Calculated properties

Calculations on GaInS$_2$ (Ima2) with r²SCAN (remark: doubtful: two programs disagree under PBEsol) yield a volume of 24.1 Å³/atom.
Calculations on 1T-titanium diselenide with r2SCAN+rVV10 yield a volume of 22.0 Å³/atom. Experiment gives TiSe2 (P-3m1) a volume of 21.80 Å³/atom (diffraction).
Calculations on SnHgCuAgTe$_4$ (I-4) (at 8 GPa) with optPBE-vdW yield a volume of 29.0 Å³/atom.
With HSE, we obtain for PdRb$_2$AsP (P2$_1$/m) (+1.2% (001) biaxial strain) a theoretical band gap of 1.71 eV.
Calculations on cubic lutetium dihydride with rMS-RPBEl yield a volume of 10.5 Å³/atom. Experiment gives it a volume of 10.62 Å³/atom (diffraction).
Calculations on ZnTiHf (P4/nmm) with r²SCAN yield a formation energy of 0.01 eV/atom.
Calculations on InCd$_2$PN$_4$ (Pmn2$_1$) with MACE-MPA-0 (machine-learned potential) (remark: without LO-TO splitting) yield a highest zone-center phonon of 767 cm-1.
Calculations on Ga$_2$AgCuSe$_2$Te$_2$ (P1) with PET-OMat-S (machine-learned potential) yield a lowest optical phonon at the zone centre (negative if imaginary) of 40.58 cm⁻¹.
Calculations on Li$_2$NaRbS$_2$ (P4mm) with DD-PBE0 yield a theoretical smallest direct gap of 4.205 eV.
Calculations on HBiS2 (C2/m) with HSE06+D3(BJ) yield a theoretical band gap of 1.58 eV.
With vdW-DF-C09, we obtain for Mg$_5$S$_2$Se$_2$Te (R3m) a theoretical smallest direct gap of 1.440 eV.
Calculations on Ag$_5$Ti (P4/mmm) with LDA yield a formation energy of 0.01 eV/atom.
With rVV10, we obtain for NbNiTe (P3m1) a bulk modulus of 95 GPa.
With LDA, we obtain for L12 TaRh3 (Pm-3m) (-3.6% uniaxial strain along [110], other dimensions held) (remark: without LO-TO splitting) a highest zone-center phonon of 285 cm-1.
Calculations on CdCu$_2$SiS$_2$Se$_2$ (Fmm2) (at 0.5 GPa) with HSE yield a volume of 20.9 Å³/atom.
Calculations on PbSn2S2Se (Cmc21) with r²SCAN yield a volume of 28.0 Å³/atom.